First-principles data

Ta$_4$RhAu$_3$ [I4/mmm] was studied in SevenNet-0 (machine-learned potential) (remark: doubtful: it relaxed to a cell whose proportions differ from the given one's by over 8%), where its volume equals 17.4 Å³ per atom.
Ga$_2$Al$_4$N$_3$As$_3$ [Cm] (+1.6% [100] uniaxial strain) was studied in HISS (remark: doubtful: this method may have relaxed the cell to another structure than the given one), where its computed band gap equals 1.19 eV.
SrO [P6$_3$/mmc] was studied in DFT-LDA, where its volume equals 16.1 Å³ per atom. Experiment gives SrO (Fm-3m) a volume of 17.01 Å³/atom (diffraction).
C40 VSi$_2$ [P6$_2$22] (shear strain of +2.25% between the [11$\bar{2}$0] and [1$\bar{1}$00] directions) was studied in HSE06 hybrid DFT, where its computed band gap equals 0.00 eV. As measured, unstrained VSi2 (P6222) has a band gap of 0 eV (a metal, no gap).
Within HSE06 hybrid DFT, MgAgAs-type TiPtGe (biaxial ε$_∥$ = -1.6%, (001) plane) is found to have a computed band gap of 1.59 eV.
Within HSE06 hybrid DFT, CuGaTeS [Cc] is found to have an energy of formation of -0.54 eV per atom.
SnCd$_3$SeTe$_3$ [R3m] was studied in DFT (PBEsol), where its volume equals 26.6 Å³ per atom.
MoGeO$_2$ [R$\bar{3}$m] (-3% [11$\bar{2}$0] uniaxial strain) was studied in r2SCAN meta-GGA (remark: without LO-TO splitting), where its top optical phonon equals 583 cm⁻¹.
Within DFT (PBEsol), Mg$_3$Cd$_3$S$_5$Se [P3m1] is found to have a hole mass (harmonic mean over directions) of 0.521 m_e, a shear modulus (Hill average) of 16.91 GPa, a Young's modulus (Hill average) of 46.19 GPa, an elastic constant C11 of 81.94 GPa and an elastic constant C12 of 49.03 GPa.
Within r2SCAN+D3(BJ), Sc6YGaO12 [R-3] is found to have a static permittivity of 14.9.
Within DFT (PBEsol), HfCoCuAl [Pmm2] is found to have a Poisson's ratio (Hill average) of 0.403, a longitudinal speed of sound in a polycrystal of 4.424 km/s, a transverse speed of sound in a polycrystal of 1.784 km/s and an elastic Debye temperature of 248.8 K.
Zn$_6$SnO$_8$ [Fm$\bar{3}$m] was studied in PET-OMAD-S (machine-learned potential), where its volume equals 10.6 Å³ per atom.
Within WC, ordered Mg$_{0.25}$Hg$_{0.25}$Zn$_{0.5}$S [I$\bar{4}$2m] is found to have a volume of 21.5 Å³ per atom.
Within HSE06 hybrid DFT, TaZn$_2$ [I4/mmm] (remark: without LO-TO splitting) is found to have a top optical phonon of 205 cm⁻¹.
LiTaTe$_2$ [P6$_3$/mmc] was studied in DFT (PBEsol), where its bulk modulus equals 57 GPa.
Within WC, AgSnCl$_3$ [P1] is found to have an energy of formation of -0.85 eV per atom.
InSnF5 [Immm] was studied in SevenNet-0 (machine-learned potential) (remark: without LO-TO splitting), where its top optical phonon equals 534 cm⁻¹.
Within DFT (PBEsol), Rh$_3$Cu [P4/mmm] is found to have a bulk modulus of 253 GPa.
Within HSE06 hybrid DFT, Al$_3$BP$_3$As [Pmm2] (biaxial ε$_∥$ = +0.75%, (001) plane) is found to have a computed band gap of 1.52 eV.
Within BLYP, CrRh [Pmma] (P = 4 GPa) is found to have a volume of 13.2 Å³ per atom.
Cd5S2Te3 [R3m] was studied in PET-OMat-S (machine-learned potential) (remark: without LO-TO splitting), where its top optical phonon equals 264 cm⁻¹.
NbWSSe$_3$ [P3m1] (P = 8 GPa) was studied in HSE06+D3(BJ), where its volume equals 17.4 Å³ per atom.
Within r2SCAN meta-GGA, AuLi2Zn [F-43m] is found to have a resistivity at 300 K of 9.7 μΩ cm.
WMoPtNi [Pmmm] was studied in DFT (PBEsol), where its Poisson's ratio (Hill average) equals 0.304, its longitudinal speed of sound in a polycrystal equals 5.428 km/s, its transverse speed of sound in a polycrystal equals 2.880 km/s and its elastic Debye temperature equals 397.8 K.